Computed values

Q: What does MACE-MPA-0 (machine-learned potential) give for Ti₂IrPdSi₄ (Pm, monoclinic) (+1.5% biaxial strain in the (001) plane)?
A: The V/N is 14 Å³ per atom.

Task: estimate the DFT-PBEsol result for NbCuCoAg (Pmmm, orthorhombic).
Answer: V/N 14 Å³ per atom

Q: What does DFT (LDA) give for YTiO₃ (R3c, rhombohedral)?
A: The V/N is 11 Å³ per atom.
In the lab, YTiO3 (Pnma) shows a volume of 11.55 Å³/atom (293 K, diffraction).

Task: estimate the DFT-PBEsol result for ZrO2 (P42/nmc) (remark: doubtful).
Answer: V/N 11 Å³ per atom
In experiments on it, the volume is 11.16 Å³/atom (diffraction).

Task: estimate the DFT-PBE result for PbZrO₃ (Amm2, orthorhombic) (-1.5% biaxial strain in the (100) plane).
Answer: V/N 15 Å³ per atom
In the lab, unstrained PbZrO3 (Amm2) shows a volume of 14.36 Å³/atom (diffraction).

Q: What does DFT-PBEsol give for δ′-Ti₂N (I4₁/amd, tetragonal) (-2% biaxial strain in the (001) plane)?
A: The V/N is 12 Å³ per atom.
In experiments on unstrained Ti2N (I41/amd), the volume is 12.58 Å³/atom (diffraction).

Q: What does DFT-PBE give for HfVO₄ (P4̄m2, tetragonal)?
A: The V/N is 10 Å³ per atom.

Q: What does DFT-PBE give for TiCr₂Si₆ (C222, orthorhombic)?
A: The V/N is 13 Å³ per atom.

Q: What does MACE-MPA-0 (machine-learned potential) give for GaYBN₃ (P3m1, trigonal)?
A: The V/N is 12 Å³ per atom.

Q: What does DFT-r2SCAN give for LuBa₂Cu₃O₆ (P4/mmm, tetragonal) (-1% biaxial strain in the (110) plane)?
A: The V/N is 14 Å³ per atom.
As measured, unstrained LuBa2Cu3O6 (P4/mmm) has a volume of 14.55 Å³/atom (diffraction).

Task: estimate the DFT (LDA) result for HfNb2TiC4 (C2/m) (-1% biaxial strain in the (100) plane).
Answer: V/N 11 Å³ per atom

Task: estimate the DFT-PBE result for SnSi₃C₂Ge₂ (Pmm2, orthorhombic) (+0.75% uniaxial strain along [010]).
Answer: V/N 17 Å³ per atom

Task: estimate the DFT-r2SCAN result for Zr₂Mo₅CrN₈ (P2/m, monoclinic).
Answer: V/N 10 Å³ per atom

Q: What does PBE+D3(BJ) give for HfZrS₄ (P3̄m1, trigonal) (+2.4% biaxial strain in the (0001) plane)?
A: The V/N is 22 Å³ per atom.

Q: What does DFT (LDA) give for CsCl-type LaZn?
A: The V/N is 25 Å³ per atom.
In the lab, LaZn (Pm-3m) shows a volume of 26.37 Å³/atom (diffraction).

Q: What does PBE+D3(BJ) give for CdHgI4 (P-4m2)?
A: The V/N is 40 Å³ per atom.